intermetallic FeNiAl₂ (Fm3̄m)
functional: PBE
highest magnetic moment on any atom: 0.81 Bohr magnetons
spontaneous magnetization: 0.00 T
abs(P(E_F)): 0.0 %
energy change from FM to the most stable non-FM ordering: -17 meV per magnetic atom

thallium copper bromide (TlCu₂Br₃) (Cc)
functional: r2SCAN+rVV10
density: 6.07 g cm⁻³
E_coh: 3.00 eV per atom

Cs₃Fe₂I₂Cl₇ (C2/m)
functional: r2SCAN+U+rVV10
magnetic moment per atom: 0.00 μB per atom

potassium nickel oxide (K₃Ni₂O₅) (P1̄)
functional: r2SCAN+U
highest magnetic moment on any atom: 1.22 Bohr magnetons
spontaneous magnetization: 0.00 T
energy change from FM to the most stable non-FM ordering: -16 meV per magnetic atom

MnTcO3 (R3c)
functional: r2SCAN+U+rVV10
highest magnetic moment on any atom: 4.09 Bohr magnetons
spontaneous magnetization: 0.00 T
energy change from FM to the most stable non-FM ordering: -173 meV per magnetic atom

silver indium aluminum telluride (AgInAl₂Te₅) (P1)
functional: HSE06
theoretical direct band gap: 1.95 eV
density: 5.13 g cm⁻³
signed distance to the hull of all other phases (positive above): 1 meV atom⁻¹

B₅CN (C2)
functional: r²SCAN
density: 2.72 g cm⁻³
signed distance to the hull of all other phases (positive above): 137 meV atom⁻¹
E_coh: 6.54 eV per atom

zinc molybdenum sulfide (ZnMo₆S₈) (P1)
functional: r²SCAN
E_form: -0.80 eV per atom

lithium chloride (P6₃/mmc)
functional: PBE
average volume per atom: 20.1 Å³/atom
expt.: LiCl (Fm-3m): volume 17.00 Å³/atom (diffraction)

sodium nickel titanium oxide (Na₂NiTiO₄) (Pmma)
functional: r2SCAN+U
theoretical direct band gap: 2.24 eV

magnesium vanadium oxide (MgVO₃) (P1̄), nonmagnetic calculation
functional: PBE
density: 4.03 g cm⁻³
E_coh: 5.74 eV per atom

SrAgF4 (I4/mcm)
functional: r²SCAN
average volume per atom: 15.4 Å³/atom